First-principles data

AuZn intermetallic in P63/mmc, #194; PBEsol; a-axis lattice constant: 3.930 Å; c-axis lattice parameter: 5.380 Å
3R-MoS2 in R3m, sheet, 1 layer; r²SCAN+rVV10; VBM depth below vacuum: 6.13 eV [lab value: MoS2 (2H monolayer, P63/mmc): ionisation energy 6.02 eV (monolayer, UPS)]
TiMoCo2Si2 (titanium molybdenum cobalt silicide) in Pmn21, #31, (100)-oriented surface, 3.6 Å thick layer; PBE; mean density of states in a window of roughly ±0.2 eV centred on EF: 1.221 states/eV per atom
Ni2Cu3Al5 in Cm; PET-OMat-S (machine-learned potential); polycrystalline shear modulus in the Voigt-Reuss-Hill approximation: 67.85 GPa; isotropic Young's modulus in the Voigt–Reuss–Hill (VRH) scheme: 172.3 GPa